Task: estimate the DD-r²SCANH result for Cs2TiSe3 in Cmcm (on the lattice of Cs2ZrSe3).
Answer: computed Eg 2.9 eV

Q: What does PET-OMat-S (machine-learned potential) give for Cs3TaO2S2 in Imm2 (remark: without LO-TO splitting)?
A: The highest Γ-point phonon frequency is 806 cm^-1.

Q: What does DFT-HSE06 give for Mg3Y6CuNi2 in Cmmm?
A: The N(E) within ~0.4 eV of EF is 0.561 states/eV per atom, the highest Gamma-point phonon wavenumber of the calculated cell is 216.7 cm^-1 and the energy relative to the composition-weighted average of MgY2Cu and MgY2Ni in their P4/mmm forms is -4.017 meV per atom.

Q: What does PET-OMat-S (machine-learned potential) give for RuNi3Ge2 in P4mm (remark: without LO-TO splitting)?
A: The highest Γ-point phonon frequency is 304 cm^-1.

Q: What does DFT-r2SCAN give for Rh2Cu3 in I4/mmm?
A: The N(E) within ~0.2 eV of EF is 0.856 states/eV per atom, the spin polarization near the Fermi level is -45.97 % and the maximum local spin moment is 0.768 Bohr magnetons.

Q: What does DFT-HSE06 give for ordered PbS0.5Se0.5 in P-4m2?
A: The enthalpy of formation is -0.4 eV per atom.

Q: What does DFT-r2SCAN give for Na3SeF in Pm-3m?
A: The volume is 18 Å³ per atom.

Q: What does DFT-r2SCAN give for Ti3Cu2 in I4/mmm?
A: The N(E) within ~0.2 eV of EF is 1.042 states/eV per atom.

Task: estimate the DFT (LDA) result for ZrHfNi2Ge4 in P4mm (remark: doubtful: it includes the strain energy of another functional's geometry).
Answer: enthalpy of formation -0.6 eV per atom

Q: What does OFR2 give for HfSn2GeO8 in C2/m?
A: The average electron effective mass is 0.28 m_e.

Task: estimate the PET-MAD-S 1.6+D3(BJ) (machine-learned potential) result for K2InBiI6 in R-3.
Answer: lowest optical-branch frequency at the BZ center (negative for an imaginary mode) 30.12 cm^-1

Task: estimate the DFT-r2SCAN result for Fe4Ag5 in I4/mmm (using the Fe4Pt5 cell parameters).
Answer: average nearest-neighbor distance 2.506 Å and Ag-site bond length averaged over the 12 nearest neighbours 2.764 Å

Task: estimate the DFT-r2SCAN result for Sc2O3 in C2/m.
Answer: volume 12 Å³ per atom
Measurements on Sc2O3 (Ia-3) find a volume of 11.96 Å³/atom (diffraction).

Q: What does MACE-MPA-0+D3(BJ) (machine-learned potential) give for Li2GeO3 in Cc?
A: The VRH shear modulus G is 38.81 GPa, the Hill Young's modulus EH is 99.95 GPa, the Poisson's ratio (Hill) is 0.288, the polycrystalline longitudinal elastic wave velocity vl is 6.122 km s⁻¹, the aggregate shear-wave velocity VS is 3.342 km s⁻¹ and the elastic Debye temperature θD is 503.4 K.

Task: estimate the DFT-PBEsol result for LiVF6 in C2/m (-1.2% uniaxial strain parallel to [001]).
Answer: E_strain 0.135 meV per atom and σ (uniaxial, tension positive) -0.240 GPa

Q: What does PBEsol+SOC give for Fe2Si in P-3m1?
A: The N(E) within ~0.2 eV of EF is 0.586 states/eV per atom, the maximum local spin moment is 2.516 Bohr magnetons and the maximum on-site orbital magnetic moment (absolute value) is 0.044 Bohr magnetons.